DFT results

PET-MAD-S 1.6 (machine-learned potential) predicts that intermetallic Mo₄Ag (No. 69) (remark: without LO-TO splitting) has a highest-frequency Γ mode without LO–TO splitting of 227 cm⁻¹.
MACE-MPA-0 (machine-learned potential) gives LaY₃Si₆N₈O₆ (No. 8) a Voigt–Reuss–Hill shear modulus of 89.81 GPa, an E_VRH of 228.0 GPa, an isotropic Poisson ratio (VRH) of 0.270, a longitudinal wave velocity of the polycrystalline aggregate of 8.028 km/s, a transverse acoustic velocity vT in polycrystalline form of 4.510 km/s and an elastic Debye temperature θD of 648.0 K.
DFT (r2SCAN) predicts that Al₆NP₃Sb₂ (No. 156) (under 1.5 GPa) has a lattice parameter a of 3.885 angstrom, a c-axis lattice parameter of 19.31 angstrom, a crystal density of 3.371 g/cm3, a mean NN distance of 2.308 angstrom, a minimum first-shell distance around Sb of 2.535 angstrom and a first-shell Sb bond distance (max.) of 2.647 angstrom.
PET-OMAD-S (machine-learned potential) gives molybdenum indium selenide (Mo₃InSe₃) (No. 176) (fixed Mo₃InTe₃ cell) (remark: without LO-TO splitting) a highest-frequency Γ mode without LO–TO splitting of 279 cm⁻¹.
rigid-ion Morse (force field) gives magnesium aluminum oxide (Mg₃Al₂O₆) (No. 160) (-1.6% (0001) biaxial strain) a volume per atom of 10.3 Å³ per atom.
EAM (force field) predicts that L10 NiPt has a volume per atom of 12.6 Å³ per atom.
WC predicts that MgZnAsCl (P3m1) has a calculated bandgap energy of 0.00 eV.
DFT (PBEsol) gives tantalum niobium oxide (TaNbO₅) (No. 26) (-1.5% (001) biaxial strain) (remark: doubtful) a hole effective mass (harmonic mean over directions) of 4.587 m_0.
DFT (PBE) predicts that Ga2Sb2SeSTe4 (Imm2) has a volume per atom of 28.0 Å³ per atom.
HSEsol gives Al₂B₄N₃As₃ (No. 38) a calculated bandgap energy of 1.09 eV.
DFT (PBE) predicts that lead hafnium titanium oxide (Pb₂HfTiO₆) (No. 99) (remark: doubtful: it includes the strain energy of another functional's geometry) has a formation enthalpy of -2.38 eV atom⁻¹.
PET-MAD-S 1.6 (machine-learned potential) gives calcium titanium molybdenum oxide (CaTiMoO₆) (No. 149) a bulk modulus B0 of 110 GPa.
DFT (PBE) gives wittichenite (Cu₃BiS₃) (-2.4% (100) biaxial strain) a volume per atom of 19.3 Å³ per atom. As measured, unstrained Cu3BiS3 (P212121) has a volume of 19.26 Å³/atom (diffraction).
rev-vdW-DF2 gives AlB₄N₄P (No. 8) a formation enthalpy of -0.74 eV atom⁻¹.
hybrid DFT (HSE06) predicts that molybdenum titanium telluride (MoTiTe₄) (No. 123) (-1.5% (001) biaxial strain) has a net magnetic moment μ of 0.50 μB per atom.
DFT (PBEsol) predicts that TiSi₃O₈ (No. 115) (P-4m2 atomic arrangement) has a calculated bandgap energy of 4.27 eV.
HSE06@PBE predicts that B₂AsSb (No. 160) has a calculated bandgap energy of 1.27 eV.
DFT (r2SCAN) gives MgCu2-type ThRu₂ (+1% (001) biaxial strain) (remark: without LO-TO splitting) a highest-frequency Γ mode without LO–TO splitting of 239 cm⁻¹.
WC predicts that Ga₅AlP₄As₂ (No. 156) (uniaxial strain ε = +1.6% along [11-20]) has a hole effective mass (harmonic mean over directions) of 0.159 m_0.
DFT (r2SCAN) predicts that barium zirconium titanium selenide (Ba₃ZrTi₂Se₉) (No. 99) (+2.4% biaxial (100) strain at constant perpendicular cell length) has an electronic DOS in a window of about ±0.4 eV centered on the Fermi energy of 0.174 states/eV per atom.
PET-OMat-S (machine-learned potential) predicts that ordered Sn₀.₅Ge₂.₅Pb₂ (No. 44) has a volume per atom of 32.7 Å³ per atom.
PW91 gives ScBN₂ (No. 187) a Fermi-surface average of vF of 2.049 10⁵ m/s.
DFT (PBE) gives cadmium mercury zinc sulfide (Cd₂HgZnS₄) (No. 156) (-1.6% (0001) biaxial strain) a volume per atom of 24.2 Å³ per atom.
DFT (r2SCAN) gives Na2GeO3 (Cmc21) (at 15 GPa) a calculated bandgap energy of 4.35 eV.
r²SCAN+rVV10 gives Li₃Au₃PAs (No. 156) an electronic DOS in a window of about ±0.2 eV centered on the Fermi energy of 0.097 states/eV per atom.
DFT (PBE) predicts that magnesium zinc oxide (Mg₂Zn₅O₇) (No. 160) has a formation enthalpy of -1.78 eV atom⁻¹.
SevenNet-0 (machine-learned potential) gives copper gallium aluminum oxide (Cu₃Ga₂AlO₆) (No. 12) a bulk modulus B0 of 157 GPa.
LAK predicts that HfZrSi₂O₈ (No. 71) has a me* of 0.62 m_0.
DFT (PBEsol) gives strontium hafnium oxide (No. 160) (under 20 GPa) a calculated bandgap energy of 3.94 eV. Experimentally, SrHfO3 (cubic perovskite, Pm-3m) at ambient pressure has a band gap of 6.1 eV.
DFT (PBE) gives MnFePtNi5 (P4/mmm) (-3% biaxial strain in the (100) plane) an electronic DOS in a window of about ±0.2 eV centered on the Fermi energy of 0.802 states/eV per atom, a spin polarization around the Fermi energy of -29.52 % and a max. atomic spin moment ms of 3.177 μ_B.
DFT (PBEsol) gives intermetallic MnFeCo₂Ni₄ (No. 12) (uniaxial strain ∥ [001]: -3.6%, transverse dimensions constant) a mean NN distance of 2.387 angstrom, a minimum first-shell distance around Mn of 2.387 angstrom and a first-shell Mn bond distance (max.) of 2.462 angstrom.
SevenNet-l3i5+D3(BJ) (machine-learned potential) gives LaYAl2O6 (R32) (+0.5% uniaxial strain along [0001]) a volume per atom of 10.6 Å³ per atom.